DFT results

zinc-blende BeTe, +1.6% biaxial strain in the (111) plane, other dimensions held
functional: CHGNet 0.3.0+D3(BJ) (machine-learned potential)
E_strained − E_unstrained: 7.469 meV atom⁻¹
average in-plane normal stress (+ tensile, − compressive): 2.765 GPa

NbSnPtTe6 in R3, rhombohedral, -1% biaxial strain in the (0001) plane
functional: rVV10
electronic density of states near the Fermi level (within about 0.2 eV): 0.551 states/eV per atom
E_strained − E_unstrained: 1.411 meV atom⁻¹
average in-plane normal stress (+ tensile, − compressive): -0.701 GPa

TlSe-type TlInSe2
functional: HSE06@PBE
calculated lowest direct bandgap: 1.128 eV
lab value: smallest direct gap = 1.36 eV (TlSe type, single crystal, forbidden direct transition fit, optical absorption)

Ni5Au2Sb in I4/mmm, tetragonal
functional: HSE06 hybrid DFT
remark: doubtful: it relaxed to a cell whose proportions differ from the given one's by over 8%; without LO-TO splitting
top zone-centre optical mode: 248 cm-1

Ge3Si2C in Cm, monoclinic, -1% biaxial strain in the (001) plane
functional: PET-OMat-S (machine-learned potential)
volume: 17.7 Å^3/atom

Ca4MgIn3 in R-3m
functional: HSE06 hybrid DFT
volume: 29.1 Å^3/atom

H2V2O5 in C2/m, -1.2% biaxial strain in the (001) plane
functional: r2SCAN meta-GGA
volume: 9.1 Å^3/atom

MgYRh2Ge2 in P-3m1, trigonal
functional: GGA-PBEsol
electronic density of states near the Fermi level (within about 0.2 eV): 0.436 states/eV per atom
Voigt–Reuss–Hill shear modulus: 58.47 GPa
E_Hill: 150.4 GPa
elastic stiffness constant C11: 233.5 GPa
elastic stiffness constant C12: 95.25 GPa
elastic stiffness constant C13: 65.18 GPa

In2PbC in P63/mmc, hexagonal
functional: DFT-LDA
ΔE_f: 0.65 eV/atom

Mo2NiPt in Pmm2, at 2 GPa
functional: HSE03+SOC
electronic density of states near the Fermi level (within about 0.2 eV): 0.571 states/eV per atom
average electron speed at the Fermi level: 4.450 10⁵ m/s

Hf4Cr3C2N5 in R3m
functional: DFT-LDA
electronic density of states near the Fermi level (within about 0.4 eV): 0.464 states/eV per atom
DOS spin polarization near E_F: 32.23 %
largest atomic spin magnetic moment: 2.211 μ_B

CuInSn in I-4m2
functional: DFT-LDA
calculated band-gap energy: 0.00 eV

Fe2Pd2Ni5 in C2/m, monoclinic, +3% biaxial strain in the (010) plane, other dimensions held
functional: PBEsol+DMFT
maximum PM-phase persistent d-shell moment: 2.727 μ_B
largest instantaneous d-shell magnetic moment: 2.890 μ_B

CaSi2 in P4332, cubic
functional: GGA-PBEsol
remark: without LO-TO splitting
top zone-centre optical mode: 459 cm-1
lab value: CaSi2 (layered Zintl phase, R-3m): highest zone-centre phonon = 415 cm⁻¹ (powder, Raman spectroscopy)

Sc6SnGeSe4 in C2/m
functional: r2SCAN+rVV10
electronic density of states near the Fermi level (within about 0.4 eV): 0.434 states/eV per atom

L12-ordered Fe3Pt, +1.5% uniaxial strain along [110]
functional: r2SCAN meta-GGA
volume: 13.0 Å^3/atom
lab value: unstrained Fe3Pt (Pm-3m): volume = 14.49 Å³/atom (diffraction)

TiCoNiZn in F-43m, cubic
functional: r2SCAN meta-GGA
ΔE_f: -0.32 eV/atom

Bi2SiN2O2 in P-3m1, on the lattice of Bi2CN2O2
functional: HSE06 hybrid DFT
calculated lowest direct bandgap: 1.635 eV
directionally averaged hole effective mass (harmonic mean): 0.952 m_e
median ħω of optical transitions: 5.600 eV

La2Hf2O5Se2 in I4/mmm, +0.75% biaxial strain in the (001) plane
functional: r2SCAN meta-GGA
calculated band-gap energy: 2.35 eV

Mg2Zr4CN in P-3m1, trigonal
functional: PET-OMAD-S (machine-learned potential)
Voigt–Reuss–Hill shear modulus: 47.89 GPa
E_Hill: 120.6 GPa
elastic stiffness constant C11: 179.4 GPa
elastic stiffness constant C12: 59.35 GPa
elastic stiffness constant C13: 38.57 GPa
elastic stiffness constant C33: 131.3 GPa

Hf2NbB4 in Immm
functional: GGA-PBEsol
electronic density of states near the Fermi level (within about 0.2 eV): 0.353 states/eV per atom

WMo2Te6 in C2/m, monoclinic, -1.2% biaxial strain in the (001) plane
functional: optB88-vdW
remark: doubtful: the average over energy may be far from the value at the Fermi level itself, and can even change the other way
electronic density of states near the Fermi level (within about 0.2 eV): 0.516 states/eV per atom

BaCu2O2 in I41/amd
functional: optB88-vdW
volume: 16.8 Å^3/atom
lab value: volume = 16.48 Å³/atom (diffraction)

Sc5C3N in P63mc, hexagonal
functional: HSE06 hybrid DFT
calculated lowest direct bandgap: 0.635 eV

C5H3Br2N in Fmm2
functional: optB88-vdW
calculated band-gap energy: 3.33 eV

RbAg3I6 in Cmmm, orthorhombic
functional: r2SCAN meta-GGA
lattice parameter a: 10.46 Å
unit cell dimension b: 15.56 Å
lattice parameter c: 4.661 Å
ρ_calc: 5.121 g/cm^3
mean NN distance: 2.882 Å
smallest first-neighbour distance of silver: 2.770 Å

BaAl2NbO6 in I-42m, at 6 GPa
functional: GGA-PBEsol
volume: 10.2 Å^3/atom

SrFeRuO6 in P-31m, trigonal
functional: GGA-PBEsol
ΔE_f: -1.58 eV/atom

CoCu11 in C2/m, monoclinic
functional: r2SCAN meta-GGA
electronic density of states near the Fermi level (within about 0.4 eV): 0.332 states/eV per atom
DOS spin polarization near E_F: -15.18 %
largest atomic spin magnetic moment: 1.889 μ_B

ZnInGeAs3 in Cm, monoclinic, +3% biaxial strain in the (001) plane
functional: r2SCAN meta-GGA
longest In bond length in the first coordination shell: 2.677 Å
relative change in the (001) interplanar spacing: -2.342 %

RbYbSe2 in R-3m, +1% biaxial strain in the (0001) plane
functional: GGA-PBEsol
remark: doubtful: two programs disagree under PBEsol
volume: 30.0 Å^3/atom

CsInMo2O8 in P-3m1
functional: r2SCAN meta-GGA
volume: 20.2 Å^3/atom